Calculations on trigonal TaTi3S8 (space group P-3m1, #164) with PBE+D3(BJ) yield a mean atomic volume of 18.1 Å3/atom. With GGA-PBEsol, we obtain for rhombohedral CuAl3 (space group R-3m, #166) (ε_biax = +1% in the (11-20) plane) a mean atomic volume of 15.1 Å3/atom. Calculations on orthorhombic Mg3ZnS3Se (space group Pmm2, #25) (biaxially strained by -3% in the (001) plane, cell otherwise fixed) with GGA-PBEsol yield a wavenumber of the lowest-lying optical phonon at the Brillouin zone centre (negative if imaginary) of 46.23 1/cm, a mean electronic dielectric constant ε_∞ of 4.752 and a polarization-averaged long-wavelength refractive index of 2.180. In experiments on Pd (Fm-3m) at ambient pressure, the band gap is 0 eV (a metal, no gap). Calculations on hexagonal close-packed Pd (external pressure of 4.5 GPa) with GGA-PBEsol yield a computed energy gap of 0.00 eV. With r²SCAN, we obtain for monoclinic Sc2GaN3 (space group C2/m, #12) a computed smallest valence-to-conduction band gap at the same k-point of 1.502 eV. With TPSS, we obtain for MgGeN2 (space group P3m1) (remark: doubtful: the gap is so narrow that the bands may be inverted) a directional harmonic mean hole mass ⟨1/m_h*⟩⁻¹ of 0.333 m₀. With r²SCAN, we obtain for tetragonal AgTl (space group P4/mmm, #123) (remark: doubtful: it relaxed to a cell whose proportions differ from the given one's by over 8%) a mean atomic volume of 22.9 Å3/atom. Calculations on a 2D sheet of Sb2Te3 with PBE+D3(BJ) yield a conduction band minimum below the vacuum level of 4.13 eV. With GGA-PBEsol, we obtain for orthorhombic LuRhCo (space group Imma, #74) a computed energy gap of 0.00 eV. Calculations on tetragonal BaCuSnO4 (space group I4mm, #107) with PBE+D3(BJ) yield a computed energy gap of 0.00 eV. With WC, we obtain for Pb3F5I (space group Cmc21) (at 3 GPa) a computed smallest valence-to-conduction band gap at the same k-point of 3.511 eV. Calculations on monoclinic Ti4Si3Ge (space group P2/m, #10) (ε_biax = -1% in the (100) plane) with GGA-PBE yield a mean density of states in a window of roughly ±0.2 eV centred on E_F of 0.554 states/eV per atom, a strain energy of 2.608 meV per atom and a mean in-plane stress (negative in compression) of -2.619 GPa. Calculations on trigonal InGa7Se7S (space group P3m1, #156) with SevenNet-0+D3(BJ) (machine-learned potential) yield a formation energy of -0.58 eV per atom. With GGA-PBE, we obtain for orthorhombic Ta2AuLi (space group Pmmm, #47) a mass per unit volume of 13.98 g/cm³, an average nearest-neighbor distance of 2.738 Å, a lattice constant a of 2.871 Å, a lattice parameter b of 4.235 Å, a cell length c of 5.526 Å and a mean distance between the lithium site and the 12 closest atoms of 2.869 Å. Calculations on a 2D sheet of FeTe with GGA-PBEsol (remark: without LO-TO splitting) yield a highest phonon wavenumber at q = 0 (without LO–TO splitting) of 278 1/cm. Calculations on trigonal ScGeBi3Se7 (space group P3m1, #156) (+5.4% shear, axes [0001] and [11-20]) with GW (G₀W₀@PBE) yield a computed energy gap of 0.92 eV. Calculations on rhombohedral Al2NP (space group R3m, #160) (ε_biax = +1.5% in the (0001) plane) with LAK yield a computed energy gap of 0.38 eV. With GGA-PBEsol, we obtain for orthorhombic Al4PAs2Sb (space group Pmm2, #25) (ε_biax = +3% in the (001) plane) (remark: doubtful) a static k value of 12.6. With WC, we obtain for tetragonal MoGeSi (space group P4/mmm, #123) (biaxially strained by +1.5% in the (001) plane, cell otherwise fixed) a mean density of states in a window of roughly ±0.2 eV centred on E_F of 0.146 states/eV per atom. Calculations on orthorhombic TaNb3C2N2 (space group Pmm2, #25) (ε_biax = -1.5% in the (100) plane) with GGA-PBE yield a mean atomic volume of 10.7 Å3/atom. With PBE+D3, we obtain for hexagonal CdHgBiF (space group P-6m2, #187) a mean atomic volume of 29.5 Å3/atom. Calculations on orthorhombic FeCoHfSi2 (space group Pbcm, #57) with GGA-PBE yield a maximum atom-resolved spin moment of 0.000 Bohr magnetons. Calculations on Mg3ZnO4 (space group Cmmm) with GGA-PBE yield a static k value of 13.7. Calculations on rhombohedral Ti7NbC4 (space group R3m, #160) (ε_biax = +1.2% in the (10-10) plane) with WC yield a computed energy gap of 0.00 eV. Calculations on trigonal TiWS3Se (space group P3m1, #156) with PBE+D3(BJ) yield a mean atomic volume of 18.4 Å3/atom. With r²SCAN, we obtain for orthorhombic Cu2Ga2HfSnO8 (space group Imm2, #44) (lattice fixed to that of Cu2In2HfSnO8) a mean density of states in a window of roughly ±0.4 eV centred on E_F of 0.242 states/eV per atom, a spin polarization around the Fermi energy of -66.37 % and a maximum atom-resolved spin moment of 0.234 Bohr magnetons. Experiment gives Ga0.5In0.5Sb (alloy, F-43m) at ambient pressure a band gap of 0.34 eV. With GGA-PBE, we obtain for InGaSb2 (space group P3m1) (at 6 GPa) a computed energy gap of 0.00 eV. As measured, Cd0.5Zn0.5S0.5Se0.5 (wurtzite, P63mc) has a band gap of 2.45 eV (film, 300 K, optical transmission). With r²SCAN, we obtain for trigonal CdZnSSe (space group P3m1, #156) a computed energy gap of 1.33 eV. Calculations on trigonal MgZnO2 (space group P3m1, #156) (ε_biax = +1% in the (0001) plane) with GGA-PBE yield a strain energy of 1.557 meV per atom and a mean in-plane stress (negative in compression) of 1.935 GPa. Calculations on Ca2Mg4AsBi3 (space group Cm) (+1.2% uniaxial strain along [001]) with GGA-PBE yield a lattice constant a of 17.19 Å, a lattice parameter b of 4.670 Å, a cell length c of 8.214 Å, a mass per unit volume of 5.027 g/cm³, an average nearest-neighbor distance of 2.910 Å and a shortest bond length from As to its first coordination sphere of 2.733 Å. With HSE06@PBE, we obtain for Sr2NF (space group R-3m) a computed energy gap of 2.46 eV. Measurements on HgO (montroydite, Pnma) find a formation enthalpy of -21.71 kcal/mol (red form). Calculations on NaCl-type HgO with SevenNet-l3i5 (machine-learned potential) (remark: doubtful: it includes the strain energy of another functional's geometry) yield a formation energy of -0.14 eV per atom.